orthorhombic Hg2ZnSeTe2 (space group Imm2), at p = 6 GPa by PBEsol (remark: without LO-TO splitting) -> highest phonon wavenumber at q = 0 (without LO–TO splitting) 224 cm⁻¹
rhombohedral ordered In0.2Sc0.2Al0.6N (space group R3m), uniaxially strained by +2.4% along [0001] by r2SCAN (remark: without LO-TO splitting) -> highest phonon wavenumber at q = 0 (without LO–TO splitting) 803 cm⁻¹
Ca2CuO3 (space group Immm) by HSEsol (remark: without LO-TO splitting) -> highest phonon wavenumber at q = 0 (without LO–TO splitting) 673 cm⁻¹ [expt.: highest zone-centre phonon = 670 cm⁻¹ (powder, FTIR transmission)]
TlSe-type In0.5Ga0.5Te, (110)-plane biaxial strain: +2% by r2SCAN (remark: without LO-TO splitting) -> highest phonon wavenumber at q = 0 (without LO–TO splitting) 221 cm⁻¹
rhombohedral InGa4PBi4 (space group R3m), using the InGa4PSb4 cell parameters by PET-OMat-S (machine-learned potential) (remark: without LO-TO splitting) -> highest phonon wavenumber at q = 0 (without LO–TO splitting) 310 cm⁻¹
cubic Nb2MoPt (space group Fm-3m) by PBEsol (remark: without LO-TO splitting) -> highest phonon wavenumber at q = 0 (without LO–TO splitting) 209 cm⁻¹
orthorhombic SrPtSb2 (space group Cmmm) by HISS (remark: without LO-TO splitting) -> highest phonon wavenumber at q = 0 (without LO–TO splitting) 196 cm⁻¹
trigonal Ir2Mg3 (space group P-3m1) by PBEsol (remark: without LO-TO splitting) -> highest phonon wavenumber at q = 0 (without LO–TO splitting) 345 cm⁻¹
cubic Cs2NaCdF6 (space group Fm-3m), (001) biaxial strain, ε_∥ = +3.6%, ε_⊥ = 0 by PET-MAD-S 1.6 (machine-learned potential) (remark: without LO-TO splitting) -> highest phonon wavenumber at q = 0 (without LO–TO splitting) 404 cm⁻¹
orthorhombic Ba2TiPbO6 (space group Amm2) by SevenNet-l3i5 (machine-learned potential) (remark: without LO-TO splitting) -> highest phonon wavenumber at q = 0 (without LO–TO splitting) 658 cm⁻¹
tetragonal ordered Cd0.4Hg0.4Zn0.2S (space group I-4m2) by Stillinger-Weber (force field) (remark: without LO-TO splitting) -> highest phonon wavenumber at q = 0 (without LO–TO splitting) 429 cm⁻¹
orthorhombic ordered In0.75Ga0.25Sb0.25As0.75 (space group Amm2), (100)-plane biaxial strain: +1.2% by SevenNet-0 (machine-learned potential) (remark: without LO-TO splitting) -> highest phonon wavenumber at q = 0 (without LO–TO splitting) 189 cm⁻¹